Calculations on Pd2GeSi in No. 123 with DFT-PBE yield an atomic volume of 15 A^3/atom.
Calculations on GeSnO4 in P63mc with HSEsol yield a computed lowest direct band-gap energy E_dir of 4.011 eV.
With DFT (LDA), we obtain for ScAlO3 in No. 161 (+3% biaxial strain in the (0001) plane) an average high-frequency dielectric constant of 4.344, a zero-frequency electronic refractive index (directional average) of 2.084 and a refractive index difference n_e − n_o of -0.086.
Calculations on Cs2PbSnI6 in No. 83 with DFT-r2SCAN (remark: doubtful: it includes the strain energy of another functional's geometry) yield a ΔE_f of -1.3 eV atom⁻¹.
With DFT-PBE, we obtain for Cr4Os2B in No. 227 an a of 11.08 Å.
Calculations on CoNiAl2 in Cmcm (-1% biaxial strain in the (001) plane) with MACE-MPA-0 (machine-learned potential) yield an atomic volume of 12 A^3/atom.
With PET-MAD-S 1.6 (machine-learned potential), we obtain for W4MoN5 in No. 8 (-1% uniaxial strain along [100]) an atomic volume of 10 A^3/atom.
Calculations on MnSe in R-3m (at 2 GPa) with DFT-PBE yield a total magnetic moment per atom of 0.0 μ_B/atom.
Calculations on hcp Hf (+0.75% biaxial strain in the (10-10) plane) with DFT (LDA) yield a computed energy band gap of 0.0 eV. As measured, unstrained Hf (P63/mmc) has a band gap of 0 eV (a metal, no gap).
With DFT-PBEsol, we obtain for BaSrTi2O6 in No. 160 an a of 5.584 Å, a c-axis lattice parameter of 13.71 Å, a density of 5.605 g/cc, an average distance from each atom to its closest neighbor of 2.063 Å, a smallest first-neighbour distance of titanium of 1.897 Å and a maximum distance from Ti to its first-shell neighbors of 2.061 Å.
With r2SCAN+rVV10, we obtain for HfZr2NbO8 in No. 166 (at 5 GPa) (remark: doubtful) a density of states N(E) averaged over approximately E_F ± 0.4 eV of 0.320 states/eV per atom.
Calculations on GeInSbSe4 in No. 160 (on the lattice of GeBiSbSe4) with PBE+D3(BJ) yield an average distance from each atom to its closest neighbor of 2.682 Å and a mean bond length between the In site and its 3 nearest neighbours of 2.641 Å.